Calculated properties

1. Ga4B2As5Sb [P3m1, trigonal]: r²SCAN E_f -0.07 eV/atom
2. K2CdSi [Cmcm, orthorhombic]: r²SCAN (remark: doubtful: the gap is so narrow that the bands may be inverted) conduction-band effective mass 0.60 mₑ
3. LaZr2Al [Cmcm, orthorhombic]: MACE-MPA-0 (machine-learned potential) wavenumber of the lowest-lying optical phonon at the Brillouin zone centre (negative if imaginary) 51.70 cm^-1
4. Zr5As4 [P6_3/mcm, hexagonal]: r²SCAN D_calc 7.390 g cm⁻³, average nearest-neighbor distance 2.745 Å, unit-cell edge length a 8.284 Å, lattice parameter c 5.716 Å, d_avg (As site to first-shell neighbours) 2.876 Å
5. CaMg2As2O8 [R-3, rhombohedral]: LAK (remark: doubtful: it includes the strain energy of another functional's geometry) E_f -2.33 eV/atom
6. Cd2WVN4 [P-6m2]: PET-OMat-S (machine-learned potential) polycrystalline shear modulus in the Voigt-Reuss-Hill approximation 31.93 GPa, Hill-averaged Young's modulus 90.81 GPa, C11 351.6 GPa, C12 193.1 GPa, C13 101.8 GPa, C33 288.8 GPa
7. V3Pd2Pt [P4/mmm, tetragonal], +2.4% uniaxial strain along [110], other dimensions held: TPSS density of states N(E) averaged over approximately E_F ± 0.2 eV 0.917 states/eV per atom
8. silver chromium thiophosphate (AgCrP2S6) [P2/c, monoclinic], -1.2% uniaxial strain along [001]: rev-vdW-DF2 (remark: not the ground state) conduction-band effective mass 1.49 mₑ
9. MgBeMn2Te4 [Cm, monoclinic], +1.5% uniaxial strain along [010]: PBEsol+DMFT largest paramagnetic-state d-shell local moment at long times 4.754 μ_B, max. instantaneous d moment 4.780 μ_B
10. P2TeSe8 [C2/m, monoclinic]: HSE06+D3 d_avg (Se site to first-shell neighbours) 2.246 Å
11. L12 PtNi3 [Pm-3m, cubic]: MVS magnetization M 0.73 μB per atom [expt.: saturation moment per atom = 0.415 μB (Cu3Au type, 0 K, ordered state)]
12. In6PN2Sb3 [Cm, monoclinic]: r²SCAN average volume per atom 26.5 A^3/atom
13. C10H7F2N3O [P-1, triclinic], at 0.5 GPa: HSE03 calculated minimum direct band gap 4.144 eV
14. VCo3 [P6_3/mmc, hexagonal]: r²SCAN unit-cell edge length a 4.924 Å, lattice parameter c 12.00 Å, D_calc 9.006 g cm⁻³, average nearest-neighbor distance 2.425 Å, distance from vanadium to the closest atom in its first coordination shell 2.424 Å, distance from vanadium to the furthest atom in its first coordination sphere 2.503 Å [expt.: a = 5.032, c = 12.27 Å (diffraction)]
15. ZrTa2Mo2C5 [C2/m, monoclinic], +3% biaxial strain in the (100) plane: WC density of states N(E) averaged over approximately E_F ± 0.2 eV 0.239 states/eV per atom
16. PtCoGeSi [P4mm], on the lattice of PtTiGeSi: HSE06 (remark: doubtful: differences from other cells or methods may come from unequal k-meshes, smearings or other settings) C44 37.99 GPa
17. silicon diselenide (SiSe2) [C222_1, orthorhombic]: HSE06+D3(BJ) calculated bandgap energy 2.63 eV [expt.: SiSe2 (phase not stated): band gap = 2.4 eV]
18. OsFeP2 [P2_1/m, monoclinic]: PBEsol (remark: doubtful: the average over energy may be far from the value at the Fermi level itself, and can even change the other way) density of states N(E) averaged over approximately E_F ± 0.2 eV 0.451 states/eV per atom
19. CoNiSi4 [Pmmn, orthorhombic], +1.5% biaxial strain in the (100) plane: r²SCAN average volume per atom 12.9 A^3/atom
20. Ag3TlZrS4 [P-43m, cubic], +1% biaxial strain in the (001) plane: r²SCAN average volume per atom 27.7 A^3/atom
21. φ-AgIn2 [I4/mcm], -1.5% uniaxial strain along [001]: r²SCAN average volume per atom 22.4 A^3/atom [expt.: unstrained AgIn2 (I4/mcm): volume = 22.17 Å³/atom (diffraction)]
22. AgIn5 [I4/mcm, tetragonal]: HSE06 E_f 0.00 eV/atom
23. ZnHfO3 [Pnma, orthorhombic]: PBEsol average volume per atom 11.2 A^3/atom
24. YPt2Ge2 [P4/nmm, tetragonal]: r²SCAN E_f -0.94 eV/atom
25. In2ZrC [P6_3/mmc, hexagonal]: PET-OMAD-S (machine-learned potential) (remark: doubtful: it relaxed to a cell whose proportions differ from the given one's by over 8%) average volume per atom 18.4 A^3/atom
26. Au3AgBi2In2 [Fmmm, orthorhombic]: PBEsol average volume per atom 21.7 A^3/atom
27. W2VS4Te2 [P3m1]: HSE06+D3(BJ) magnetization M 0.11 μB per atom
28. Na2HgSiSSe3 [Cm, monoclinic]: r2SCAN+D3(BJ) conduction-band effective mass 0.20 mₑ
29. Mg4SeSTe2 [C2, monoclinic]: PET-MAD-S 1.6 (machine-learned potential) average volume per atom 28.7 A^3/atom
30. SnGe5SeTe5 [Pm, monoclinic]: GW (G₀W₀@r2SCAN) calculated minimum direct band gap 0.658 eV
31. C2H6Zn [P2_1/c, monoclinic], at 3 GPa: PET-OMat-S+D3(BJ) (machine-learned potential) average volume per atom 7.8 A^3/atom [expt.: C2H6Zn (P21/c) at ambient pressure: volume = 10.61 Å³/atom (150 K, diffraction)]
32. KH2PO3Se [Cm, monoclinic]: PBEsol E_f -1.55 eV/atom